DFT results

Mg2Sc2Co (space group I4/mmm, tetragonal), at a pressure of 4 GPa; PBEsol; volume per atom: 18.3 A^3/atom
Pu2C3-type Y2C3, +0.8% strain applied along the [001] axis; PBEsol; volume per atom: 13.5 A^3/atom
NiGe4 (space group P3_121, trigonal); SevenNet-l3i5 (machine-learned potential); volume per atom: 17.0 A^3/atom
NaIn4I5 (space group R-3m, rhombohedral); PET-OMat-S (machine-learned potential); volume per atom: 42.0 A^3/atom
SrCaIrAuIn4 (space group P1, triclinic), (001) in-plane biaxial strain of +2%; r2SCAN; volume per atom: 24.4 A^3/atom
ZnSnCl6 (space group P312); PBEsol; volume per atom: 22.2 A^3/atom
In6GaP6Sb (space group R3m, rhombohedral); PET-OMAD-S (machine-learned potential); volume per atom: 25.8 A^3/atom
LiNiGa6 (space group P4/mmm, tetragonal); MACE-MPA-0 (machine-learned potential); volume per atom: 18.0 A^3/atom
MgO (space group Pm-3m); PBEsol; volume per atom: 9.1 A^3/atom; vs measured: MgO (Fm-3m): volume = 9.34 Å³/atom (diffraction)
Ru4NiAl5 (space group C2/m); PBEsol; volume per atom: 12.9 A^3/atom
Cl (space group Cmce), at 6 GPa; LDA; volume per atom: 18.7 A^3/atom; vs measured: Cl (Cmce) at ambient pressure: volume = 27.89 Å³/atom (55 K, diffraction)
CuSiF6 (space group P-31c, trigonal); r2SCAN; volume per atom: 10.5 A^3/atom
Sc2W2BC2 (space group P1, triclinic), (001) in-plane biaxial strain of -0.8%; r2SCAN; volume per atom: 13.2 A^3/atom
MnAl2Ge (space group Cmcm, orthorhombic), treated as non-magnetic; r2SCAN; volume per atom: 14.4 A^3/atom
Co2Si (space group P63/mmc); r2SCAN; volume per atom: 10.3 A^3/atom; vs measured: Co2Si (Pnma): volume = 10.89 Å³/atom (diffraction)
La5Si4 (space group C2/m); r2SCAN; volume per atom: 27.1 A^3/atom; vs measured: La5Si4 (P41212): volume = 27.78 Å³/atom (diffraction)
Pd4Cu3Sn2 (space group C2/m, monoclinic), (100) in-plane biaxial strain of -2%; r2SCAN+D3(BJ)-ATM; volume per atom: 14.6 A^3/atom
Ca2Si3O8 (space group C2/m, monoclinic); HSE06; volume per atom: 10.4 A^3/atom
ordered AgIn0.5Ga0.5O2 (space group P-3m1, trigonal); PBEsol; volume per atom: 13.3 A^3/atom
ordered Cd0.5Hg0.5Se (space group P4/mmm, tetragonal); LDA; volume per atom: 21.8 A^3/atom
Hg2Pb2SSe3 (space group P3m1); MACE-MPA-0 (machine-learned potential); volume per atom: 34.7 A^3/atom
TaWCo3Cu (space group R3m, rhombohedral); MACE-MPA-0 (machine-learned potential); volume per atom: 12.6 A^3/atom
Mn5Ni6Al (space group Immm, orthorhombic); MACE-MPA-0 (machine-learned potential); volume per atom: 12.5 A^3/atom
Sr2Ti2Sb2OF2 (space group I4/mmm); SevenNet-0 (machine-learned potential); volume per atom: 20.0 A^3/atom
sudovikovite (PtSe2), (0001) in-plane biaxial strain of +0.75%; r2SCAN+D3(BJ); volume per atom: 20.8 A^3/atom; vs measured: unstrained PtSe2 (P-3m1): volume = 20.18 Å³/atom (diffraction)
La3Pd4Hg4 (space group Immm, orthorhombic); r2SCAN; volume per atom: 23.3 A^3/atom
OsAlO4 (space group P21/c); MACE-MPA-0 (machine-learned potential); volume per atom: 10.0 A^3/atom
Si3As4 (space group P-43m, cubic); PET-MAD-S 1.6 (machine-learned potential); volume per atom: 21.9 A^3/atom
BaBiPO6 (space group P312, trigonal); r2SCAN; volume per atom: 14.6 A^3/atom
Mg2NiO4 (space group Cmmm, orthorhombic); MACE-MPA-0 (machine-learned potential); volume per atom: 10.6 A^3/atom
TaMnP (space group Pnma, orthorhombic); PBE; volume per atom: 13.0 A^3/atom
laitakarite (Bi4Se3); PET-MAD-S 1.6+D3(BJ) (machine-learned potential); volume per atom: 30.8 A^3/atom; vs measured: volume = 30.08 Å³/atom (diffraction)